compound; symmetry; system; functional; remark; result; measured
Ir2W(013) surface; Immm; -; DFT (r2SCAN); -; vacuum work function 5.16 eV; -
Cs2Cd3Te4; Ibam; -; r²SCAN+rVV10; -; volume per atom 37.9 Å3/atom; volume = 37.08 Å³/atom (diffraction)
K2SbF5; Cmcm; -; DFT (r2SCAN); -; net magnetization 0.00 μB/atom; -
AlCu2Ho6; Immm; -; DFT (r2SCAN); 4f moments left out; net magnetization 0.00 μB/atom; -
FeB-type TiSi(110) surface; Pnma; -; DFT (r2SCAN); -; vacuum work function 4.06 eV; -
Tm3Sb; P42/n; -; DFT (r2SCAN); -; volume per atom 28.1 Å3/atom; volume = 27.97 Å³/atom (273 K, diffraction)
GdTl; P4/mmm; -; DFT (r2SCAN); -; compression modulus 57 GPa; -
Ag2MgSiTe4; I-42m; face: (1 0 2); a search for surface states (r²SCAN+rVV10); -; "theoretical portion of the bandgap spanned by surface states 0.03 eV; theoretical intrusion of filled surface bands into the bulk gap 0.00 eV; theoretical extension of empty surface states into the gap from the conduction band edge 0.03 eV"; -
Ir2HfMg; Fm-3m; -; DFT (r2SCAN); -; "crystal density 15.25 g/cm3; formation energy ΔEcp relative to the most competing phases -87 meV/atom; energy of cohesion 6.49 eV per atom; electronic density of states at the Fermi level N(EF) 0.05 per eV per atom"; -
IrMo2B2(210) surface; Pnnm; -; DFT (r2SCAN); -; surface energy γ 3.07 J m⁻²; -
trirutile MgSb2O6; -; -; derived from a search for surface states (r²SCAN); may differ on a face or cut of like energy; surface band gap as a percentage of the bulk gap at the semi-local level 50 %; -
Zr3Y2Si4; P41212; -; r²SCAN+rVV10; -; compression modulus 118 GPa; -